DFT results

vdW-DF2 run on SrSc2S3O in Cmc21, +1.5% biaxial strain in the (001) plane finished: E_strained − E_unstrained = 2.974 meV per atom, average of the two in-plane principal stresses (tension taken as positive) = 1.557 GPa
DFT-LDA run on AuRuP in F-43m finished: formation energy = 0.00 eV per atom
r2SCAN meta-GGA run on AlIn5As6 in P31m, on the lattice of AlIn5Sb6 finished: ⟨dNN⟩ = 2.754 Å, As-site bond length averaged over the 4 nearest neighbours = 2.812 Å
r2SCAN+D3(BJ) run on CBr2Se4 in Pna21, +0.75% uniaxial strain along [010] (remark: doubtful: it relaxed to a cell whose proportions differ from the given one's by over 8%) finished: mean atomic volume = 27.1 Å³/atom [experiment: unstrained CBr2Se4 (Pna21): volume = 26.82 Å³/atom (diffraction)]
HSE06 hybrid DFT run on CdAu2Ga in P63/mmc finished: calculated energy band gap = 0.00 eV
HSE06 hybrid DFT run on MnGe2O5 in P-1 (remark: not the ground state) finished: net magnetic moment μ = 0.62 μB per atom
HSE06 hybrid DFT run on SbGaO2Se in P4mm, +0.75% biaxial strain in the (001) plane finished: lattice strain Δd/d0 of the (001) planes = -0.588 %
GGA-PBEsol run on ZnCd2Mg2Te5 in Imm2 finished: effective mass of electrons = 0.11 m_0
OFR2 run on Pd6TaMg in P4/mmm finished: D(E) averaged from about 0.2 eV below to about 0.2 eV above EF = 0.471 states/eV per atom
rMS-RPBEl run on Pt6NiFe in I4/mmm (remark: doubtful: it includes the strain energy of another functional's geometry) finished: formation energy = -0.17 eV per atom
PET-OMat-S (machine-learned potential) run on Mo3Ru2Nb4 in P-3m1 (remark: without LO-TO splitting) finished: ω_max(Γ) = 226 cm^-1
r2SCAN meta-GGA run on ZnGaAlS4 in I-4, at 2 GPa finished: volume change = -3.565 %
r2SCAN meta-GGA run on Nb2NiBi in P21/m finished: density = 10.29 g/cc, ⟨dNN⟩ = 2.603 Å, cell parameter a = 6.043 Å, b = 3.696 Å, length of lattice vector c = 6.842 Å, β (conventional cell) = 106.7 °
PBEsol+SOC run on NiCo3Zr2Si4 in P-4m2 finished: net magnetic moment μ = 0.06 μB per atom
HSE06 hybrid DFT run on Zn3Rh12Cr in P4/mmm finished: net magnetic moment μ = 0.14 μB per atom
HSE06 hybrid DFT run on Bi2O2Se in I4/mmm, -1.5% uniaxial strain along [100] finished: mean atomic volume = 18.3 Å³/atom [experiment: unstrained Bi2O2Se (I4/mmm): volume = 18.49 Å³/atom (diffraction)]
r2SCAN meta-GGA run on AlIn4P4As in R3m, +2% biaxial strain in the (11-20) plane finished: effective mass of electrons = 0.07 m_0
DFT-LDA run on LiAgPbN2 in P-4m2 finished: Voigt–Reuss–Hill shear modulus = 35.33 GPa, Hill-averaged Young's modulus = 94.27 GPa, C11 = 148.5 GPa, C12 = 101.3 GPa, C13 = 61.59 GPa, C33 = 123.7 GPa
PET-OMAD-S (machine-learned potential) run on Bi2Ti3ScP2 in P-6m2, P3m1 order with 28% unlike pairs (remark: doubtful: a label or description may not fit the structure that was computed) finished: formation energy = -0.91 eV per atom
HSE06 hybrid DFT run on WCrN2 in R3m, spins parallel finished: calculated energy band gap = 0.00 eV
mBJ run on Cu2B2S3Se in Pc, +3% uniaxial strain along [100] finished: calculated energy band gap = 2.22 eV
r2SCAN+rVV10 run on triclinic silver dimolybdate, -1% biaxial strain in the (100) plane finished: effective mass of electrons = 2.54 m_0
SevenNet-l3i5 (machine-learned potential) run on Ag2YbLiSb2 in P-3m1, +1.5% biaxial strain in the (0001) plane finished: E_strained − E_unstrained = 2.755 meV per atom, average of the two in-plane principal stresses (tension taken as positive) = 1.252 GPa
GGA-PBEsol run on SnGaLa in P6/mmm finished: D(E) averaged from about 0.2 eV below to about 0.2 eV above EF = 0.363 states/eV per atom